| formula | space group | functional | cell parameter a [Å] | observed |
|---|---|---|---|---|
| Pd2TiIn | Fm-3m, cubic | LDA | 6.299 | a = 6.365 Å |